When LaSF (P4/nmm) is measured, the band gap is 2.8 eV (optical absorption edge). Within hybrid DFT (HSE06), PbFCl-type LaSF is found to have a calculated band gap of 2.38 eV.

Within DFT-PBEsol, SrCaMo2O8 [P-1] (superlattice with a 2 + 2 repeat) is found to have a hole mass (harmonic mean over directions) of 2.332 m_e.